Calculated properties

- alpha-CsCl (Pm-3m): HSE06 hybrid DFT isotropic modulus of rigidity 8.43 GPa, E_iso 21.4 GPa, Poisson coefficient ν in the isotropic approximation 0.272, elastic stiffness constant C11 34.4 GPa, elastic stiffness constant C12 6.3 GPa, elastic stiffness constant C13 6.3 GPa [experiment: shear modulus = 10.1 GPa, Young's modulus = 25 GPa (cubic, 293 K, polycrystal average from single-crystal data), Poisson's ratio = 0.27 (cubic, polycrystal, 293 K), C11 = 36.44 GPa (single crystal, 298 K), C12 = 9.2 GPa (CsCl structure, single crystal, 298 K, adiabatic, ultrasonic)]
- Ca(OH)2 (calcium hydroxide) (P-3m1): PBE0 (remark: without LO-TO splitting) highest Γ-point phonon frequency 3874 1/cm [experiment: highest zone-centre phonon = 3620 cm⁻¹ (Raman spectroscopy)]
- C15 Pt2Gd: BLYP (remark: in its own antiferromagnetic order) net magnetic moment μ 0.00 μB per atom [experiment: saturation moment per atom = 2.26 μB]
- Lu (lutetium) (P63/mmc): revPBE+D3 K0 49 GPa [experiment: bulk modulus = 48 GPa (293 K, adiabatic)]
- Fe2P-type Pt2Ge: r2SCAN+rVV10 atomic volume 15.3 A^3/atom
- zircon-type yttrium arsenate: PBE0 cell parameter a 7.067 angstrom, c 6.286 angstrom [experiment: a = 7.039, c = 6.272 Å (chernovite, single crystal)]
- InPS4 (I-4): vdW-DF3-opt2 cell parameter a 5.622 angstrom, c 9.089 angstrom [experiment: a = 5.6 Å (tetragonal)]
- Bi2ZnB2O7 (bismuth zinc oxyborate) (Pba2): HSEsol formation energy -1.89 eV per atom